Calculated properties

| Crystal | Space group | Case | Functional | Remark | Largest spin moment on one atom [μB] | lab value |
|---|---|---|---|---|---|---|
| Sr2TiMnO6 | P4/mmm | - | DFT-PBE | - | 2.659 | - |
| Na2LiN3O6 | Cm | neutral O vacancy (site 1 of 2), 24-atom cell | DFT-PBEsol | doubtful | 0.867 | - |
| ZrVSe4 | Pc | - | DFT-HSE06 | - | 1.613 | - |
| WMoS4 | P-6m2 | Fe substituting for Mo, 1 in 4 | DFT-PBE | - | 1.916 | - |
| Co2FeAl | Fm-3m | - | DFT-PBEsol | - | 2.738 | CoFe0.5Al0.5 (Pm-3m): ordered moment 2.68 μB (film, 10 nm, for Fe, 300 K, XMCD sum rules) |
| nickel orthotellurate | R3 | - | DFT-PBE | - | 1.511 | ordered moment 2.03 μB (for Ni, neutron powder diffraction) |
| BST50 | R3m | neutral Ti monovacancy (site 1 of 2), calculated in a cell of 30 atoms | DFT-PBEsol | doubtful | 0.790 | - |
| cubic potassium manganese fluoride | - | - | DFT-PBE | - | 4.817 | ordered moment 5.1 μB (perovskite, for Mn, neutron diffraction) |